cubic antiperovskite Ca3NAs | WC | volume: 20.9 Å³/atom; vs experimental value: Ca3NAs (Pnma): volume = 21.59 Å³/atom (diffraction)
WVSe4 (space group P-6m2), neutral Se vacancy (next to 3 W), 24-atom cell, from the pure elements | PBE+D3(BJ) | formation energy: 3.23 eV
hexagonal close-packed Ru(10-10) surface, 4.7-Å-thick slab | EAM (force field) | surface energy: 2.93 J/m2
ScInGe2O7 (space group C2, no. 5) | MACE-MPA-0 (machine-learned potential) | bulk modulus: 134 GPa